DFT results

compound & symmetry & system & theory & remark & result & measured \\
\hline
AlAs & Pa$\bar{3}$, no. 205 & - & SCAN & - & V/N 21.0 Å^3/atom & AlAs (F-43m): volume 22.67 Å³/atom (diffraction) \\
PtCoNi6 & P4/mmm & - & DFT (LDA) & - & mean density of states in a window of roughly ±0.2 eV centred on E$_F$ 1.508 states/eV per atom; spin polarisation of the electronic states near the Fermi level -66.31 %; maximum local spin moment 1.722 μB & - \\
KCsClI & P4/mmm & - & WC & doubtful & hole effective mass (harmonic mean over directions) 0.982 m0 & - \\
Cu2InAlO4 & P2/m & - & r2SCAN+rVV10 & - & calculated band gap E$_g$ 1.39 eV & - \\
IrNi$_3$Si$_8$ & P4/mmm, no. 123 & - & GFN1-xTB (tight binding) & - & V/N 15.3 Å^3/atom & - \\
NaBaZrBiO$_6$ & P4/nmm, no. 129 & - & DFT-r2SCAN & doubtful & hole effective mass (harmonic mean over directions) 1.446 m0 & - \\
ScBN$_2$ & P3m1, no. 156 & with the lattice vectors of AlBN$_2$ & DFT-PBE & - & lowest optical phonon frequency at Γ (imaginary shown as negative) 198.5 1/cm; one-third of the trace of the high-frequency dielectric tensor 8.245 & - \\
L12 Ni$_3$Pd & - & - & DFT-r2SCAN & doubtful & average v$_F$ 2.738 10⁵ m/s & - \\
MnVTe$_4$ & P$\bar{6}$m2, no. 187 & - & rev-vdW-DF2 & - & V/N 25.0 Å^3/atom & - \\
Ge$_2$STe & Cm, no. 8 & (001) biaxial strain, ε = +2% & SevenNet-0 (machine-learned potential) & - & E(ε) − E(0) 2.881 meV atom⁻¹; ⟨σ$_∥$⟩ (tension positive) 0.809 GPa & - \\
GaAl$_2$NP$_2$ & P3m1, no. 156 & - & DFT-PBE & - & V/N 17.3 Å^3/atom & - \\
Rb4GaVF12 & P-3m1 & -3% uniaxial strain along [0001] & r2SCAN+D3(BJ) & doubtful & hole effective mass (harmonic mean over directions) 6.631 m0 & - \\
SiSnGe2O8 & Cmmm & - & DFT-PBEsol & without LO-TO splitting & highest phonon wavenumber at q = 0 (without LO–TO splitting) 833 1/cm & - \\
IrNiSi$_2$ & Pmn2$_1$, no. 31 & +0.75% [100]/[001] shear strain & MS2 & - & mean density of states in a window of roughly ±0.2 eV centred on E$_F$ 0.160 states/eV per atom & - \\
AlPS4 & P-42c & +3% biaxial strain in the (001) plane & HSE06@PBE & - & calculated band gap E$_g$ 3.56 eV & - \\
Hf3ZrO8 & Amm2 & -1.5% biaxial strain in the (010) plane & PET-OMAD-S (machine-learned potential) & - & E(ε) − E(0) 4.636 meV atom⁻¹; ⟨σ$_∥$⟩ (tension positive) -4.722 GPa & - \\
Fe3RhN & Pm-3m & - & DFT-r2SCAN & - & net spin moment 1.92 μ_B/atom & saturation moment per atom 1.66 μB (powder, saturation magnetisation) \\
LiGaVS4 & Imma & +3% biaxial strain in the (100) plane, other dimensions held & SevenNet-l3i5 (machine-learned potential) & - & E(ε) − E(0) 13.58 meV atom⁻¹; ⟨σ$_∥$⟩ (tension positive) 3.576 GPa & - \\
vulcanite CuTe & Pmmn & - & MACE-MPA-0 (machine-learned potential) & doubtful: it includes the strain energy of another functional's geometry & E$_f$ -0.08 eV atom⁻¹ & formation enthalpy -23.6 kJ/mol, or -0.1223 eV/atom (powder, 298 K, emf) \\
AgSnF$_6$ & P$\bar{1}$, no. 2 & - & DFT-PBE & - & E$_f$ -1.93 eV atom⁻¹ & - \\
SiC & Cm, no. 8 & - & DFT-r2SCAN & - & volumetric mass density 3.157 g cm⁻³; mean NN distance 1.750 angstrom; cell parameter a 10.85 angstrom; b-axis lattice constant 2.835 angstrom; length of lattice vector c 4.511 angstrom; lattice angle β of the conventional cell 114.2 ° & SiC (hexagonal, P63mc): density 3.21 g/cm³ (293 K) \\
γ-ZrH & P42/mmc & - & PET-OMAD-S (machine-learned potential) & - & V/N 12.7 Å^3/atom & volume 13.01 Å³/atom (diffraction) \\
Ga$_3$AlN$_3$P & P3m1, no. 156 & - & SCAN & - & mean density of states in a window of roughly ±0.2 eV centred on E$_F$ 0.054 states/eV per atom & - \\
CoAl$_3$ & Pm$\bar{3}$m, no. 221 & -3% [111] uniaxial strain & DFT-PBEsol & - & V/N 13.1 Å^3/atom & - \\
MgZnO2 & I41/amd & - & DFT-PBEsol & doubtful & hole effective mass (harmonic mean over directions) 0.821 m0 & - \\
mitrofanovite Pt$_3$Te$_4$ & - & under biaxial strain of +1.6% in the (0001) plane, other dimensions fixed & PBE+D3(BJ) & - & mean density of states in a window of roughly ±0.2 eV centred on E$_F$ 0.341 states/eV per atom; E(ε) − E(0) 8.317 meV atom⁻¹; ⟨σ$_∥$⟩ (tension positive) 3.455 GPa & - \\
Li$_3$Mn$_3$AgO$_6$ & P1, no. 1 & - & DFT-r2SCAN & - & net spin moment 0.00 μ_B/atom & - \\
Au$_9$InSn$_2$ & P2, no. 3 & (001) biaxial strain, ε = +3.6% & DFT-r2SCAN & doubtful & E(ε) − E(0) 9.337 meV atom⁻¹ & - \\
MnNiAs$_2$ & P$\bar{3}$m1, no. 164 & (0001) biaxial strain, ε = -1.2% & DFT-PBE & not the ground state & V/N 14.8 Å^3/atom & - \\
ThTi$_2$O$_6$ & C2/c, no. 15 & - & DFT-HSE06 & - & calculated band gap E$_g$ 4.91 eV & - \\
Hf$_3$S$_4$Se$_2$ & - & 2D sheet & DFT-PBE & - & VBM depth below vacuum 5.95 eV & - \\
TiS$_2$ & P4$_2$/nmc, no. 137 & pressurized to 4 GPa & PET-MAD-S 1.6 (machine-learned potential) & - & V/N 17.9 Å^3/atom & TiS2 (C2/m) at ambient pressure: volume 39.12 Å³/atom (diffraction) \\